cobalt metal (Co) (Fm-3m), ε_[001] = -2%, uniaxial by DFT (LDA) => N(E) within ~0.2 eV of E$_F$ 1.338 states/eV per atom, mean Fermi speed 3.315 10⁵ m/s, spin polarization near E$_F$ -45.15 %, maximum local spin moment 1.478 Bohr magnetons, ΔE vs. the undeformed cell 2.907 meV/atom, tension-positive uniaxial stress -4.196 GPa [experiment: Co (cubic close-packed (fcc), nanocrystalline, Fm-3m): ordered moment = 1.8 μB (film, 21.6 nm, for Co, 300 K, SQUID magnetometry)]
V$_2$MoTe$_6$ (C2/m), ε_[100] = +0.75%, uniaxial by rVV10 => N(E) within ~0.2 eV of E$_F$ 0.447 states/eV per atom, ΔE vs. the undeformed cell 0.095 meV/atom, tension-positive uniaxial stress 0.174 GPa
Sr$_2$Ni$_6$Sn (C2/m) by DFT (LDA) => N(E) within ~0.2 eV of E$_F$ 0.911 states/eV per atom
Ni$_6$Ga$_2$Al (C2/m) by DFT-PBEsol => N(E) within ~0.2 eV of E$_F$ 0.798 states/eV per atom
TiIr2Al (Fm-3m) by DFT-r2SCAN => N(E) within ~0.2 eV of E$_F$ 1.196 states/eV per atom, mean Fermi speed 2.128 10⁵ m/s
Ti$_2$Ru$_5$ (R-3m) by GAM => N(E) within ~0.2 eV of E$_F$ 1.212 states/eV per atom
Nb$_3$MoRu$_2$ (P4/mmm), biaxially strained by +2% in the (001) plane by DFT (LDA) (remark: doubtful) => N(E) within ~0.2 eV of E$_F$ 0.850 states/eV per atom
PdPt$_3$In$_4$ (Im-3m), [110] axis strained by +1.5%, remaining dimensions unchanged by DFT-PBEsol => N(E) within ~0.2 eV of E$_F$ 0.359 states/eV per atom, ΔE vs. the undeformed cell 2.587 meV/atom, tension-positive uniaxial stress 3.022 GPa